When phenacite-type Ge3N4 is calculated with r²SCAN0, the calculated energy band gap is 4.99 eV.

When PbCrO4 (P21/c) is measured, b = 7.41, c = 6.779 Å (monazite-type monoclinic, 300 K, P21/n setting, powder XRD, on the paper's own axes). When crocoite (PbCrO4) is calculated with r²SCAN0, the cell length a is 6.787 Å, the b-axis length is 7.406 Å, the c is 8.748 Å and the β is 127.22 degrees.

In the lab, Na2Ti6O13 (C2/m) shows a volume of 12.20 Å³/atom (diffraction). We ran revPBE+D3 on the sodium titanium oxide Na2Ti6O13 (C2/m, No. 12) and found that its V/N is 12.2 Å³ per atom.

When the potassium copper indium selenide K2CuIn3Se6 (C2/c, No. 15) (lattice parameters and atomic positions from r2SCAN+rVV10) is calculated with LAK, the calculated direct gap Eg^dir is 1.34 eV.

In the lab, YPO4 (I41/amd) shows a = 6.9, c = 6 Å (xenotime (zircon type), approximate, rounded value). When xenotime YPO4 (I41/amd) is calculated with vdW-DF3-opt2, the cell length a is 6.899 Å and the c is 6.041 Å.

In the lab, KNiF3 (Pm-3m) shows a band gap of 6.2 eV (cubic perovskite, approximate value). We ran vdW-DF3-opt2 on perovskite KNiF3 and found that its calculated direct gap Eg^dir is 1.43 eV.

As measured, Ba2YInTe5 (Cmc21) has a volume of 35.49 Å³/atom (153 K, diffraction). We ran DFT-r2SCAN on the barium yttrium indium telluride Ba2YInTe5 (Cmc21, No. 36) and found that its V/N is 37.2 Å³ per atom.

As measured, CoFe2O4 (inverse spinel, Fd-3m) has a saturation moment per atom of 0.529 μB (extrapolated to 0 K). We ran HSEsol on CoFe2O4 (Imma) and found that its magnetization M is 0.43 μB per atom.

In experiments on CsCdInTe3 (C2/c), the band gap is 1.78 eV (monoclinic). When the cesium cadmium indium telluride CsCdInTe3 (C2/c, No. 15) (lattice parameters and atomic positions from r2SCAN+rVV10) is calculated with HISS, the calculated direct gap Eg^dir is 2.39 eV.

Experimentally, BiCu3O2(SeO3)2Cl (Pmmn) has a = 6.354, b = 9.63, c = 7.22 Å (diffraction, on the paper's own axes). We ran DFT-HSE06 on francisite (BiCu3O2(SeO3)2Cl) and found that its cell length a is 6.364 Å, its b-axis length is 9.674 Å and its c is 7.364 Å.

We ran r²SCAN, at 300 K with vibrations on cubic RbBH4 (F-43m, No. 216) and found that its V/N is 15.1 Å³ per atom.

As measured, NiI2 (R-3m) has a static permittivity of 8 (in the basal plane, infrared reflectivity). When CdCl2-type NiI2 (R-3m, No. 166) is calculated with PBE+D3, the static dielectric constant κ is 14.3.

We ran HSEsol on green phase BaDy2CuO5 (remark: of the electrons alone, at long wavelengths) and found that its n is 2.07 and its birefringence is 0.0605.

When RuAl (Pm-3m) is measured, the formation enthalpy is -109 kJ/mol, or -0.5649 eV/atom (calorimetry). When B2 RuAl (Pm-3m) is calculated with BLYP, the ΔHf is -0.67 eV/atom.

We ran vdW-DF3-opt2 on the lanthanum nickel oxide LaNiO2 (P4/mmm, No. 123) and found that its ΔHf is -2.38 eV/atom.

When Li3NiCoMnO6 (C2, No. 5) is calculated with HSE06+D3, the maximum Gamma-point phonon wavenumber with the LO-TO correction is 734 cm^-1.

Experiment gives NaIn(TeO3)2 (Pbca) a = 8.265, b = 13.568, c = 10.673 Å (298 K, diffraction, on the paper's own axes). When NaIn(TeO3)2 (Pbca, No. 61) is calculated with vdW-DF3-opt2, the cell length a is 8.141 Å, the b-axis length is 13.677 Å and the c is 10.750 Å.

In the lab, Mo (Im-3m) shows a shear modulus of 122.9 GPa (300 K, Hill average from single-crystal stiffnesses), a Young's modulus of 317 GPa (bcc, 293 K), a Poisson's ratio of 0.3 (bcc, 298 K), a C11 of 462 GPa (single crystal, 300 K) and a C12 of 176 GPa (bcc). When body-centered cubic Mo is calculated with DFT-r2SCAN, the G_iso is 127 GPa, the isotropic modulus of elasticity E is 330 GPa, the Poisson's ratio of a randomly oriented polycrystal is 0.299, the elastic stiffness coefficient c11 is 495 GPa, the elastic stiffness coefficient c12 is 163 GPa and the elastic stiffness coefficient c13 is 163 GPa.

Experiment gives CaTe2O5 (phase not stated) a static permittivity of 19.3 (ceramic, at 10 GHz). We ran DFT-PBE on CaTe2O5 (P21/c) and found that its static dielectric constant κ is 13.5.

When Cs2CuNbSe4 (Fddd) is calculated with BLYP, the ΔHf is -1.10 eV/atom.

When WOCl4 (I4, No. 79) is calculated with RPBE (remark: the highest polar mode's), the ωTO(Γ) is 1001 cm^-1.

When mullite-type BiMn2O5 is calculated with MS2 (remark: in its own antiferromagnetic order), the magnetization M is 0.00 μB per atom.

When cubic double perovskite Ba2ZnWO6 (crystal structure from r2SCAN with D4 dispersion) is calculated with DFT-r2SCAN (remark: of the electrons alone, at long wavelengths), the n is 2.14 and the birefringence is 0.000.

We ran LAK on cubic perovskite CsCaCl3 (Pm-3m, No. 221) and found that its calculated direct gap Eg^dir is 6.43 eV.